First-principles data

r²SCAN-L gives Ti [R-3m] a DOS near E_F (about ±0.2 eV) of 1.181 states/eV per atom and a mean Fermi speed of 2.747 10⁵ m/s. HSE predicts that Mo2Co5Rh [Amm2] has a DOS near E_F (about ±0.2 eV) of 0.439 states/eV per atom, a spin polarization near the Fermi level of 26.81 % and a highest spin moment of any atom of 1.708 Bohr magnetons. GGA-PBEsol predicts that ZrCo2In [Fm-3m] has a DOS near E_F (about ±0.2 eV) of 0.452 states/eV per atom, a mean Fermi speed of 3.328 10⁵ m/s, a spin polarization near the Fermi level of 67.03 %, a G_H of 78.65 GPa, a polycrystalline Young's modulus (Hill) of 204.0 GPa and an elastic constant C11 of 252.8 GPa. TM gives La4PSbAs2 [Cmmm] (under biaxial strain of -2.25% in the (001) plane) a DOS near E_F (about ±0.2 eV) of 0.112 states/eV per atom. Experiment gives Co4N (Pm-3m) an ordered moment of 1.43 μB (film, for Co, 300 K, XMCD). PBEsol+SOC predicts that antiperovskite Co4N has a DOS near E_F (about ±0.2 eV) of 1.359 states/eV per atom, a highest spin moment of any atom of 1.902 Bohr magnetons and a largest magnitude of the atomic orbital moment μ_L of 0.147 Bohr magnetons. HISS gives MoFeGaC [P-3m1] a DOS near E_F (about ±0.2 eV) of 0.252 states/eV per atom, a spin polarization near the Fermi level of -2.96 % and a highest spin moment of any atom of 2.731 Bohr magnetons. HISS+SOC predicts that Pt2Pb5 [R-3m] has a DOS near E_F (about ±0.2 eV) of 0.446 states/eV per atom. r²SCAN gives Hf2TaS5Te [P3m1] (-0.8% biaxial strain in the (0001) plane) a DOS near E_F (about ±0.2 eV) of 0.331 states/eV per atom. revTPSS predicts that A15 Mo3Si (under biaxial strain of +3% in the (001) plane) has a DOS near E_F (about ±0.2 eV) of 0.521 states/eV per atom, a strain energy of 43.14 meV per atom and a mean in-plane stress (negative in compression) of 15.09 GPa. mTASK gives Ti5WFe4 [P4/mmm] (under 4 GPa pressure) a DOS near E_F (about ±0.2 eV) of 0.341 states/eV per atom. r²SCAN gives WSTe [P2/m] (on the lattice of TiSTe) a DOS near E_F (about ±0.2 eV) of 0.440 states/eV per atom. rSCAN predicts that PdNiGe2 [P21/m] (-3.6% strain applied along the [001] axis) has a DOS near E_F (about ±0.2 eV) of 0.298 states/eV per atom. r²SCAN+rVV10 predicts that Ni5GaP [P4/mmm] (under biaxial strain of -1.6% in the (100) plane) has a DOS near E_F (about ±0.2 eV) of 0.163 states/eV per atom, a strain energy of 6.193 meV per atom and a mean in-plane stress (negative in compression) of -5.737 GPa. TPSS predicts that Co5Cu [P2/m] (under biaxial strain of -3% in the (010) plane) has a DOS near E_F (about ±0.2 eV) of 0.951 states/eV per atom, a spin polarization near the Fermi level of -67.14 % and a highest spin moment of any atom of 1.593 Bohr magnetons. vdW-DF-C09 gives CuPbS3 [P21/m] (remark: doubtful: the cell's symmetry or starting geometry may have kept it from a lower structure) a DOS near E_F (about ±0.2 eV) of 0.519 states/eV per atom. GGA-PBEsol gives SrCaPd2Al4Si2 [C2] (under biaxial strain of -1.2% in the (100) plane) a DOS near E_F (about ±0.2 eV) of 0.292 states/eV per atom and a mean in-plane stress (negative in compression) of -1.953 GPa. r²SCAN predicts that Fe3Al2Si [P-3m1] has a DOS near E_F (about ±0.2 eV) of 0.763 states/eV per atom. GGA-PBEsol predicts that BaCaSnBiO6 [F-43m] (under 9 GPa pressure) has a DOS near E_F (about ±0.2 eV) of 0.103 states/eV per atom. HSE gives Ru3NiAl4 [Cmmm] (+1.6% strain applied along the [001] axis) a DOS near E_F (about ±0.2 eV) of 0.270 states/eV per atom. HSE gives ScSbS [P4/nmm] (+4.5% strain applied along the [001] axis) a DOS near E_F (about ±0.2 eV) of 0.080 states/eV per atom. rMS-RPBEl predicts that ReGe [P213] (lattice fixed to that of MnGe) has a DOS near E_F (about ±0.2 eV) of 0.594 states/eV per atom. r²SCAN predicts that Rh2MnIn [P4/mmm] has a DOS near E_F (about ±0.2 eV) of 0.397 states/eV per atom, a mean Fermi speed of 4.368 10⁵ m/s, a spin polarization near the Fermi level of 39.30 %, a G_H of 83.93 GPa, a polycrystalline Young's modulus (Hill) of 216.9 GPa and an elastic constant C11 of 252.7 GPa. HSE gives LuAuSi [P-6m2] (+1.5% strain applied along the [0001] axis) a DOS near E_F (about ±0.2 eV) of 0.194 states/eV per atom. optB88-vdW gives PtNi7 [P-6m2] a DOS near E_F (about ±0.2 eV) of 1.907 states/eV per atom, a spin polarization near the Fermi level of -79.30 % and a highest spin moment of any atom of 0.679 Bohr magnetons. GGA-PBEsol predicts that HfNi2Al5 [I4/mmm] (under biaxial strain of -4.5% in the (001) plane) has a DOS near E_F (about ±0.2 eV) of 0.265 states/eV per atom, a strain energy of 50.98 meV per atom and a mean in-plane stress (negative in compression) of -13.60 GPa. r²SCAN gives FeCo5Pd [R3m] (uniaxially strained by -2.4% along [11-20], zero transverse strain) a DOS near E_F (about ±0.2 eV) of 0.798 states/eV per atom, a spin polarization near the Fermi level of -65.97 % and a highest spin moment of any atom of 2.792 Bohr magnetons. WC predicts that Sc2BC2 [I4/mmm] has a DOS near E_F (about ±0.2 eV) of 0.369 states/eV per atom. GGA-PBEsol gives W2Ir3Co3 [P-6m2] (+0.75% biaxial strain in the (11-20) plane) a DOS near E_F (about ±0.2 eV) of 0.714 states/eV per atom, a spin polarization near the Fermi level of 11.00 %, a highest spin moment of any atom of 0.572 Bohr magnetons, a strain energy of 2.900 meV per atom and a mean in-plane stress (negative in compression) of 4.867 GPa. OFR2 gives Zn3N2 [I4/mmm] a DOS near E_F (about ±0.2 eV) of 0.089 states/eV per atom. r²SCAN+rVV10 predicts that Fe2Ir4GaAl [P4/mmm] has a DOS near E_F (about ±0.2 eV) of 0.577 states/eV per atom, a spin polarization near the Fermi level of -66.84 %, a G_H of 93.14 GPa, a polycrystalline Young's modulus (Hill) of 249.3 GPa, an elastic constant C11 of 421.4 GPa and an elastic constant C12 of 131.5 GPa. HLE17 predicts that L10 AuCu [P4/mmm] (-3% biaxial strain in the (100) plane) has a DOS near E_F (about ±0.2 eV) of 0.252 states/eV per atom and a mean Fermi speed of 13.23 10⁵ m/s. r²SCAN gives Ta2Nb2C5 [Cm] (under biaxial strain of +2.4% in the (001) plane, other dimensions fixed) a DOS near E_F (about ±0.2 eV) of 0.359 states/eV per atom, a strain energy of 26.19 meV per atom and a mean in-plane stress (negative in compression) of 13.69 GPa.